DFT results

At the vdW-DF-cx level, Mg$_{2}$C (magnesium carbide) in Fm$\bar{3}$m (-1.5% biaxial strain parallel to (001)) shows a mean atomic volume of 13.4 Å³/atom.

According to HISS, Ti3Cu4 in I4/mmm (-0.5% uniaxial strain along [001]) has a near-Fermi-level density of states (DOS, window half-width ≈ 0.2 eV) of 0.305 states/eV per atom, a spin polarization around the Fermi energy of 4.79 %, a maximum local spin moment of 0.689 μB, a total energy per atom referenced to zero strain of 0.168 meV atom⁻¹ and a uniaxial tensile stress (negative in compression) of -0.741 GPa. Experiment gives unstrained Ti3Cu4 (I4/mmm) an ordered moment of 0.17 μB (single crystal, for Ti, 5 K, single-crystal neutron diffraction).

According to r²SCAN, ordered ZnSn$_{0.5}$Ge$_{0.5}$As$_{2}$ in I$\bar{4}$ (remark: without LO-TO splitting) has an ω$_{max}$(Γ) of 257 cm⁻¹.

According to r²SCAN, ordered Cd$_{0.5}$Hg$_{0.5}$Sn$_{0.5}$Si$_{0.5}$Bi$_{2}$ in I$\bar{4}$ has a ρ of 7.458 g/cm3, an average distance from each atom to its closest neighbor of 2.785 angstrom, an a-axis lattice constant of 6.679 angstrom, a unit-cell edge length c of 12.94 angstrom, a Hg–neighbour distance averaged over the 4 closest atoms of 2.926 angstrom and a Cd–neighbour distance averaged over the 4 closest atoms of 2.894 angstrom.

According to rVV10, HfPtS4 in P-3m1 has a lowest ω$_{opt}$(Γ) (< 0 if imaginary) of 27.59 cm⁻¹, an average κ$_{L}$ at 300 K of 28.61 W m⁻¹ K⁻¹, a lattice thermal conductivity perpendicular to the c axis at 300 K of 41.93 W m⁻¹ K⁻¹, a phonon thermal conductivity along the c-axis at 300 K of 1.976 W m⁻¹ K⁻¹ and a directionally averaged lattice thermal conductivity at 300 K without isotope scattering of 29.22 W m⁻¹ K⁻¹.

According to r²SCAN, Hf$_{3}$VN$_{4}$ (hafnium vanadium nitride) in Pmmm has an E$_{f}$ of -1.75 eV per atom.

According to PBEsol, Sr4SnTe5 in I4/mmm (+1.5% uniaxial strain along [001], other dimensions held) (remark: without LO-TO splitting) has an ω$_{max}$(Γ) of 132 cm⁻¹.

According to r²SCAN, MnCoNi$_{2}$Te$_{8}$ (manganese cobalt nickel telluride) in C2/m (remark: not the ground state) has a total magnetic moment per atom of 0.26 μ_B/atom.

At the SevenNet-0 (machine-learned potential) level, RbRhO$_{2}$ (rubidium rhodium oxide) in R$\bar{3}$m shows a VRH shear modulus G of 39.50 GPa, a VRH-averaged elastic modulus E of 104.2 GPa, a c$_{11}$ of 182.7 GPa, a c$_{12}$ of 78.19 GPa, a c$_{13}$ of 48.28 GPa and a c$_{33}$ of 156.4 GPa.

According to PBEsol, CaAg$_{2}$Se$_{2}$ (calcium silver selenide) in I4/mmm has a c$_{11}$ of 105.6 GPa, a c$_{12}$ of 46.90 GPa, a c$_{13}$ of 40.32 GPa, a c$_{33}$ of 126.0 GPa and a c$_{44}$ of -3.20 GPa.

At the PBEsol level, Sr2Sc2O5 in C2/m shows a lowest ω$_{opt}$(Γ) (< 0 if imaginary) of 100.7 cm⁻¹, a mean electronic dielectric constant ε$_{∞}$ of 4.075 and a n$_{avg}$ (long-wavelength limit, mean over directions) of 2.019.

At the WC level, intermetallic NbIrSn in F$\bar{4}$3m shows an E$_{f}$ of -0.55 eV per atom.

At the PET-OMat-S (machine-learned potential) level, W2MoGeC4 in P3m1 (+0.5% biaxial strain in the (11-20) plane) shows a mean atomic volume of 12.8 Å³/atom.

According to HSE06, SnGe$_{5}$Se$_{5}$Te in P3m1 (remark: without LO-TO splitting) has an ω$_{max}$(Γ) of 207 cm⁻¹.

According to PBEsol, layered perovskite TiSr$_{2}$O$_{4}$ (+1% biaxial strain parallel to (110)) has a mean atomic volume of 13.6 Å³/atom. Measurements on unstrained TiSr2O4 (I4/mmm) find a volume of 13.58 Å³/atom (diffraction).

At the r²SCAN level, Tl$_{2}$H$_{2}$IBr$_{3}$ in Fmm2 shows a calculated bandgap energy of 2.49 eV.

At the PET-OMat-S+D3(BJ) (machine-learned potential) level, InAl5As6 in C222 shows an elastic Debye temperature θ$_{D}$ of 347.8 K.

At the PET-OMat-S (machine-learned potential) level, BaZrN$_{2}$ (barium zirconium nitride) in P4/nmm shows an average κ$_{L}$ at 300 K of 3.222 W m⁻¹ K⁻¹, a lattice thermal conductivity perpendicular to the c axis at 300 K of 3.812 W m⁻¹ K⁻¹, a phonon thermal conductivity along the c-axis at 300 K of 2.041 W m⁻¹ K⁻¹ and a directionally averaged lattice thermal conductivity at 300 K without isotope scattering of 3.234 W m⁻¹ K⁻¹.

At the HSE06 level, HfIr2Si2 in I4/mmm shows a lowest ω$_{opt}$(Γ) (< 0 if imaginary) of 80.38 cm⁻¹.

At the PBEsol level, spinel In$_{2}$MgSe$_{4}$ shows an E$_{f}$ of -0.70 eV per atom.

At the SevenNet-l3i5 (machine-learned potential) level, SrZnO$_{2}$ (strontium zinc oxide) in P3$_{1}$21 shows a mean atomic volume of 15.8 Å³/atom. In the lab, SrZnO2 (Pnma) shows a volume of 13.90 Å³/atom (diffraction).

According to HSE12s, intermetallic Mg$_{2}$Y$_{2}$AgAu$_{3}$ in I4mm has a calculated bandgap energy of 0.00 eV.

According to SevenNet-l3i5 (machine-learned potential), ZnHfO$_{3}$ (zinc hafnium oxide) in R3c has a c$_{44}$ of 69.98 GPa, a ν$_{VRH}$ of 0.288, a speed of sound (longitudinal, polycrystalline) of 5.460 km s⁻¹, a transverse sound velocity v$_{t}$ of the polycrystalline aggregate of 2.980 km s⁻¹ and an elastic Debye temperature θ$_{D}$ of 433.6 K.

According to SOGGA, In$_{3}$BN$_{4}$ in P$\bar{4}$3m has a lowest ω$_{opt}$(Γ) (< 0 if imaginary) of 119.6 cm⁻¹.

According to MS2, BeCd3Te3Se in R3m has a hole effective mass m$_{h}$* harmonically averaged over directions of 0.356 m_e.

At the SCAN+rVV10 level, intermetallic MgAgCu in P4/nmm shows a near-Fermi-level density of states (DOS, window half-width ≈ 0.2 eV) of 0.295 states/eV per atom.

According to TPSS, MgAs3P in Pc has an E$_{f}$ of -0.26 eV per atom.

According to r²SCAN, intermetallic Mg$_{3}$Hf$_{4}$Zr$_{2}$ in P$\bar{1}$ (under an applied pressure of 1 GPa) has a longest Mg–neighbour distance in the first coordination sphere of 3.222 angstrom and a relative volume variation of -1.224 %.

According to HSE06, Ag$_{2}$BaSiS$_{2}$Te$_{2}$ in C2 ((001) in-plane biaxial strain of +2.4%, no out-of-plane cell relaxation) has a calculated bandgap energy of 1.86 eV.

According to r²SCAN, InSb (indium antimonide) (remark: doubtful: so small a gap may close between the k-points) has a calculated bandgap energy of 0.02 eV. When it is measured, the band gap is 0.17 eV (ZnS type, 298 K).

At the LDA level, Na$_{2}$Li$_{2}$SrP$_{2}$ (sodium lithium strontium phosphide) in R$\bar{3}$m shows a mean atomic volume of 19.7 Å³/atom.

According to PBEsol, LiScIrSb (lithium scandium iridium antimonide) in F$\bar{4}$3m has a mean atomic volume of 16.2 Å³/atom.